Compound  Space group  System  Functional  Remark  Result  experiment
TiMo₃N₄  P3̄m1, #164  S at the N position (next to 3 Mo and 3 Ti), S doping level: 25%  DFT (LDA)  -  unit cell dimension a 2.884 angstrom; cell length c 11.74 angstrom; average nearest-neighbor distance at the 6-coordinate dopant site 2.406 angstrom; ΔV/V (per-atom volumes) 10.29 %  -
ferroelectric lithium niobate  R3c, #161  (112̄0) facet, 5.1 Å thick  DFT-PBE  -  ionisation energy 6.17 eV  -
AlPO₄ (aluminum phosphate)  P2₁, #4  (0 0 1) facet, 4.5 Å thick  PET-MAD-S 1.6 (machine-learned potential)  -  surface energy σ 0.55 J/m²  -
orthorhombic cesium lead bromide  Pnma, #62  -  DFT-PBEsol  -  average volume per atom 36.7 A^3/atom  volume = 39.66 Å³/atom (293 K, diffraction)
EuS (europium sulfide)  Fm3̄m, #225  (1 1 0) facet, 6.1 Å thick  DFT-PBEsol  -  calculated VBM–CBM gap 0.00 eV  bulk EuS (NaCl structure, Fm-3m): optical gap = 1.64 eV (300 K, absorption edge, optical absorption)
ordered HgS₀.₅Te₀.₅  R3m, #160  (112̄0) facet, 6.6 Å thick  DFT (LDA)  -  ionisation energy 5.44 eV  -
hexagonal divanadium nitride  -  neutral B interstitial, supercell size: 27 atoms, chemical potential limit: N-rich  revPBE  doubtful: it includes the strain energy of another functional's geometry  formation energy E_f 1.66 eV  -
SnGeSi  Cm, #8  (0 1 0) facet, H-capped slab of thickness 6.3 Å  HSEsol  -  conduction band minimum below the vacuum level 3.14 eV  -
ordered In₀.₂Al₀.₈P₀.₆As₀.₄  Cm, #8  -  PBE+D4  doubtful  electron effective mass 0.35 m_0  -
ordered AlTe₀.₃₇₅Se₀.₃₇₅S₀.₂₅  Pm, #6  -  r2SCAN+D3(BJ)  -  ΔH_f -0.68 eV per atom  -
cubic niobium carbide  -  -  DFT (r2SCAN)  -  density of states within about 0.2 eV of the Fermi energy 0.345 states/eV per atom; average Fermi velocity 8.595 10⁵ m/s  -
YSc₅N₆  P3̄m1, #164  O at the N position (site 3 of 3), O doping level: 16.7%  DFT (LDA)  -  density of states within about 0.4 eV of the Fermi energy 0.149 states/eV per atom  -
tetragonal silver gallium sulfide  -  (1 1 0) facet, 10.0 Å thick  PBE+D3(BJ)  -  ionisation energy 5.92 eV  -
NiB  Cmcm  -  MACE-MPA-0 (machine-learned potential)  -  ΔH_f -0.25 eV per atom  formation enthalpy = -46 kJ/mol (quoted from thermochemical reference data)
ordered W₀.₅Mo₀.₅N  P3m1, #156  neutral N vacancy (site 4 of 4), 32-site supercell  DFT-PBE  -  avg. 1NN radial relaxation around the defect (+ outward, − inward) -0.021 angstrom; maximum host-atom displacement 0.035 angstrom  -
zinc-blende HgSe  F-43m  neutral Se vacancy, 32-atom cell  DFT-PBEsol  -  avg. 1NN radial relaxation around the defect (+ outward, − inward) -0.077 angstrom; maximum host-atom displacement 0.831 angstrom  -
Sn2GeSi3N8  C2  Al substituting for Si (site 1 of 2), 1 in 6  PW91  -  total magnetization of the cell 1 μ_B; maximum site-projected spin moment 0.216 μ_B  -
AgCuS (silver copper sulfide)  Pnma, #62  -  HSE06+D3(BJ)  -  calculated widest gap in the density of states around E_F 1.315 eV; calculated E_gap (HOMO-LUMO) 1.315 eV  AgCuS (room-temperature orthorhombic (beta), Cmc21): band gap = 1.25 eV (powder, 300 K, diffuse reflectance)
CsTiICl₂  P4/mmm, #123  -  RPBE  -  density of states within about 0.4 eV of the Fermi energy 0.565 states/eV per atom; spin polarization near the Fermi level 99.75 %; maximum site-projected spin moment 1.638 μ_B  -
In₃AsSb₂  P3m1, #156  Pb at the In position (next to 3 As and 1 Sb), Pb doping level: 16.7%  DFT-PBEsol  -  density of states within about 0.4 eV of the Fermi energy 0.168 states/eV per atom  -
TiO₂ (titanium dioxide)  -  (110)-oriented slab, thickness of about 10 Å, with substitution of the outermost O by Se  DFT (r2SCAN)  -  magnetic moment per atom 0.03 μ_B/atom  -
Fe₅Co₂  C2/m, #12  -  MEAM (force field)  -  lowest optical-branch frequency at the BZ center (negative for an imaginary mode) 98.49 cm^-1  -
Mg4CdO5  Immm  -  MACE-MPA-0 (machine-learned potential)  -  ΔH_f -2.44 eV per atom  -
Zn₅CdS₂Se₄  R3, #146  -  Stillinger-Weber (force field)  -  G_VRH 34.26 GPa; Hill Young's modulus E_H 89.52 GPa; elastic tensor component C11 127.6 GPa; elastic tensor component C12 57.60 GPa; elastic tensor component C13 49.23 GPa; elastic tensor component C33 126.6 GPa  -